Calculated properties

We ran rVV10 on a two-dimensional crystal of orthorhombic GeS (2-layer) and found that its ionization potential is 5.1 eV. Measurements on GeS (orthorhombic (GeS-type, Pnma)) find an ionisation energy of 5.7 eV (photoemission).
We ran rev-vdW-DF2 on a sheet of rucklidgeite (PbBi2Te4) (R-3m) (2 layers) and found that its ionization potential is 5.2 eV.
When the (111) surface of K2PdCl6 (Fm-3m) (5.7 Å film) is calculated with DFT-r2SCAN, the ionization potential is 7.2 eV.
We ran PBE+D3 on the (010) monoclinic Zn3S2Se surface (Cc, no. 9) (film thickness 17.2 Å) and found that its ionization potential is 5.8 eV.
When the (11-20) rhombohedral ordered Sn0.25Si0.25Ge0.5 surface (R3m, no. 160) (6.3-Å-thick slab passivated with hydrogen) is calculated with DFT (LDA), the ionization potential is 4.8 eV.
When the (11-20) trigonal TiSiC2 surface (P3m1, no. 156) (film thickness 9.7 Å) is calculated with DFT-r2SCAN, the ionization potential is 4.4 eV.
We ran PBE+D2 on a two-dimensional crystal of α-MoO3 (Pnma, no. 62) (2-layer) and found that its ionization potential is 8.5 eV. As measured, MoO3 (Pnma) has an ionisation energy of 9.5 eV.
When the (11-20) hexagonal SrCuSb surface (P6_3/mmc, no. 194) (film thickness 8.9 Å) is calculated with WC, the ionization potential is 3.5 eV.